Ni<sub>4</sub>Zr<sub>3</sub> (I4/mmm, tetragonal) / MACE-MPA-0 (machine-learned potential) / elastic constant C<sub>44</sub> 47.93 GPa / Poisson's ratio from the Hill-averaged bulk and shear moduli 0.312 / isotropic aggregate V<sub>P</sub> 4.796 km/s / polycrystalline shear wave velocity 2.507 km/s / elastic-constant Debye temperature T<sub>D</sub> 332.2 K
InTi4NiSe8 (F-43m), on the lattice of InCr4NiSe8 / PBEsol / elastic constant C<sub>44</sub> 33.17 GPa / maximum spin magnetic moment on a single atom 0.358 μB / Poisson's ratio from the Hill-averaged bulk and shear moduli 0.377 / isotropic aggregate V<sub>P</sub> 4.884 km/s / polycrystalline shear wave velocity 2.167 km/s / elastic-constant Debye temperature T<sub>D</sub> 267.4 K
CuMg<sub>2</sub>Ni (Fm-3m, cubic) / r2SCAN / elastic constant C<sub>44</sub> 72.38 GPa / Poisson's ratio from the Hill-averaged bulk and shear moduli 0.299
Co<sub>5</sub>Zr (F-43m, cubic) / PBEsol / elastic constant C<sub>44</sub> 90.49 GPa / maximum spin magnetic moment on a single atom 1.669 μB / Poisson's ratio from the Hill-averaged bulk and shear moduli 0.325 / isotropic aggregate V<sub>P</sub> 6.013 km/s / polycrystalline shear wave velocity 3.061 km/s / elastic-constant Debye temperature T<sub>D</sub> 444.6 K
MgZrNi2Sb2 (R3m) / SevenNet-0 (machine-learned potential) / elastic constant C<sub>44</sub> 34.36 GPa / Poisson's ratio from the Hill-averaged bulk and shear moduli 0.359 / isotropic aggregate V<sub>P</sub> 4.585 km/s / polycrystalline shear wave velocity 2.149 km/s / elastic-constant Debye temperature T<sub>D</sub> 269.1 K
FeIr<sub>8</sub> (I4/mmm, tetragonal) / PET-OMat-S (machine-learned potential) / elastic constant C<sub>44</sub> 246.3 GPa / Poisson's ratio from the Hill-averaged bulk and shear moduli 0.185 / isotropic aggregate V<sub>P</sub> 5.056 km/s / polycrystalline shear wave velocity 3.145 km/s / elastic-constant Debye temperature T<sub>D</sub> 426.9 K
F<sub>6</sub>Mn<sub>2</sub>Sr (P-31m, trigonal) / PET-OMat-S (machine-learned potential) / elastic constant C<sub>44</sub> 33.55 GPa / Poisson's ratio from the Hill-averaged bulk and shear moduli 0.327 / isotropic aggregate V<sub>P</sub> 5.019 km/s / polycrystalline shear wave velocity 2.542 km/s / elastic-constant Debye temperature T<sub>D</sub> 337.4 K
La2Cu2PbSn (P-6m2) / PET-OMAD-S (machine-learned potential) / elastic constant C<sub>44</sub> 36.34 GPa / Poisson's ratio from the Hill-averaged bulk and shear moduli 0.294 / isotropic aggregate V<sub>P</sub> 3.597 km/s / polycrystalline shear wave velocity 1.943 km/s / elastic-constant Debye temperature T<sub>D</sub> 223.5 K
AsLaPd (I4<sub>1</sub>md, tetragonal) / MACE-MPA-0 (machine-learned potential) / elastic constant C<sub>44</sub> 24.72 GPa / Poisson's ratio from the Hill-averaged bulk and shear moduli 0.349 / isotropic aggregate V<sub>P</sub> 4.000 km/s / polycrystalline shear wave velocity 1.926 km/s / elastic-constant Debye temperature T<sub>D</sub> 226.4 K
YSiTe3 (P-31m) / MACE-MPA-0+D3(BJ) (machine-learned potential) / elastic constant C<sub>44</sub> 8.92 GPa / Poisson's ratio from the Hill-averaged bulk and shear moduli 0.218
FeHfMnNb (F-43m, cubic) / PBEsol / elastic constant C<sub>44</sub> 61.66 GPa / Poisson's ratio from the Hill-averaged bulk and shear moduli 0.321 / isotropic aggregate V<sub>P</sub> 5.459 km/s / polycrystalline shear wave velocity 2.801 km/s / elastic-constant Debye temperature T<sub>D</sub> 383.8 K
Pd3Cd (Pm-3m) / BEEF-vdW / elastic constant C<sub>44</sub> 55.06 GPa / Poisson's ratio from the Hill-averaged bulk and shear moduli 0.381 / isotropic aggregate V<sub>P</sub> 3.904 km/s / polycrystalline shear wave velocity 1.713 km/s / elastic-constant Debye temperature T<sub>D</sub> 224.5 K
STi<sub>2</sub> (P6<sub>3</sub>/mmc, hexagonal) / PET-MAD-S 1.6 (machine-learned potential) / elastic constant C<sub>44</sub> 86.04 GPa / Poisson's ratio from the Hill-averaged bulk and shear moduli 0.253 / isotropic aggregate V<sub>P</sub> 7.131 km/s / polycrystalline shear wave velocity 4.102 km/s / elastic-constant Debye temperature T<sub>D</sub> 537.6 K
FeMoTa<sub>2</sub> (Fm-3m, cubic) / r2SCAN / elastic constant C<sub>44</sub> 93.22 GPa / Poisson's ratio from the Hill-averaged bulk and shear moduli 0.291 / isotropic aggregate V<sub>P</sub> 5.355 km/s / polycrystalline shear wave velocity 2.905 km/s / elastic-constant Debye temperature T<sub>D</sub> 388.1 K
CoNi<sub>7</sub> (R-3m, rhombohedral), at the lattice parameters of Mn<sub>7</sub>Co / r2SCAN (remark: doubtful: a control may not isolate what it is meant to, or may not be quite as described) / elastic constant C<sub>44</sub> 13.03 GPa / maximum spin magnetic moment on a single atom 2.187 μB
Co<sub>6</sub>MnTi (P4/mmm, tetragonal) / MACE-MPA-0 (machine-learned potential) / elastic constant C<sub>44</sub> 129.3 GPa / Poisson's ratio from the Hill-averaged bulk and shear moduli 0.283 / isotropic aggregate V<sub>P</sub> 5.559 km/s / polycrystalline shear wave velocity 3.056 km/s / elastic-constant Debye temperature T<sub>D</sub> 449.2 K
O<sub>8</sub>PbZn<sub>7</sub> (P3m1, trigonal) / MACE-MPA-0+D3(BJ) (machine-learned potential) / elastic constant C<sub>44</sub> 19.87 GPa / Poisson's ratio from the Hill-averaged bulk and shear moduli 0.400 / isotropic aggregate V<sub>P</sub> 4.753 km/s / polycrystalline shear wave velocity 1.943 km/s / elastic-constant Debye temperature T<sub>D</sub> 278.1 K
Cd<sub>3</sub>MgS<sub>2</sub>Te<sub>2</sub> (R3m, rhombohedral) / PBEsol / elastic constant C<sub>44</sub> 12.22 GPa / Poisson's ratio from the Hill-averaged bulk and shear moduli 0.360 / isotropic aggregate V<sub>P</sub> 3.687 km/s / polycrystalline shear wave velocity 1.725 km/s / elastic-constant Debye temperature T<sub>D</sub> 188.6 K
NScZr (P-6m2, hexagonal) / PET-MAD-S 1.6 (machine-learned potential) / elastic constant C<sub>44</sub> 57.45 GPa / Poisson's ratio from the Hill-averaged bulk and shear moduli 0.227 / isotropic aggregate V<sub>P</sub> 6.618 km/s / polycrystalline shear wave velocity 3.933 km/s / elastic-constant Debye temperature T<sub>D</sub> 516.8 K
Heusler Co<sub>2</sub>FeIn (Fm-3m, cubic) / HSE06 / elastic constant C<sub>44</sub> 90.29 GPa / maximum spin magnetic moment on a single atom 3.375 μB / Poisson's ratio from the Hill-averaged bulk and shear moduli 0.241 / isotropic aggregate V<sub>P</sub> 4.908 km/s / polycrystalline shear wave velocity 2.868 km/s / elastic-constant Debye temperature T<sub>D</sub> 390.0 K
Au<sub>5</sub>Ir<sub>4</sub>Ni (P4/mmm, tetragonal) / SevenNet-0 (machine-learned potential) / elastic constant C<sub>44</sub> 35.81 GPa / Poisson's ratio from the Hill-averaged bulk and shear moduli 0.421 / isotropic aggregate V<sub>P</sub> 3.556 km/s / polycrystalline shear wave velocity 1.312 km/s / elastic-constant Debye temperature T<sub>D</sub> 177.2 K
Bi<sub>2</sub>Nb<sub>3</sub>P<sub>2</sub>Zr (P3m1, trigonal) / PET-OMat-S (machine-learned potential) / elastic constant C<sub>44</sub> 77.37 GPa / Poisson's ratio from the Hill-averaged bulk and shear moduli 0.314 / isotropic aggregate V<sub>P</sub> 4.643 km/s / polycrystalline shear wave velocity 2.419 km/s / elastic-constant Debye temperature T<sub>D</sub> 294.4 K
CsRbCa2As2 (P4mm) / PET-OMat-S (machine-learned potential) / elastic constant C<sub>44</sub> 6.28 GPa / Poisson's ratio from the Hill-averaged bulk and shear moduli 0.277 / isotropic aggregate V<sub>P</sub> 3.175 km/s / polycrystalline shear wave velocity 1.765 km/s / elastic-constant Debye temperature T<sub>D</sub> 175.7 K
GeIrTi (P-6m2, hexagonal) / PET-OMat-S (machine-learned potential) / elastic constant C<sub>44</sub> 48.46 GPa / Poisson's ratio from the Hill-averaged bulk and shear moduli 0.339 / isotropic aggregate V<sub>P</sub> 4.893 km/s / polycrystalline shear wave velocity 2.417 km/s / elastic-constant Debye temperature T<sub>D</sub> 325.5 K; vs experiment: GeIrTi (Pnma): Debye temperature = 399 K (polycrystal, calorimetric, T^3 term of low-temperature specific heat)